Computed values

According to HSE, the (001) surface of SrSi2 (P4132) (8.2 Å film) has a work function Φ of 3.57 eV.

At the GGA-PBE level, a sheet of ScIn2Al3S3Te6 (remark: doubtful) shows a work function Φ of 5.42 eV.

At the GGA-PBEsol level, a CrSi2-type TaGe2(0001) slab (9.0 Å slab) shows a work function Φ of 4.40 eV.

According to GGA-PBE, an α-Ti(0001) slab (P63/mmc, hexagonal) (7.0 Å slab) has a work function Φ of 4.44 eV. In experiments on it, the work function is 4.45 eV ((0001) face).